{"formula": "AuSiAs", "sg": "R3m", "xc": "PBEsol+D3", "average volume per atom [Å³ per atom]": 21.6}
{"formula": "Ca2Rh3Pd", "sg": "R-3m", "case": "on the lattice of Ca2Rh3Ni", "xc": "PET-OMat-S (machine-learned potential)", "remark": "without LO-TO splitting", "highest phonon wavenumber at q = 0 (without LO–TO splitting) [cm^-1]": 294}
{"formula": "MgMoAu2", "sg": "P4/mmm", "xc": "DFT (PBEsol)", "average volume per atom [Å³ per atom]": 16.3}
{"formula": "NbO-type tungsten mononitride", "xc": "r2SCAN meta-GGA", "average volume per atom [Å³ per atom]": 11.6, "experiment": "WN (P-6m2): volume 10.23 Å³/atom (diffraction)"}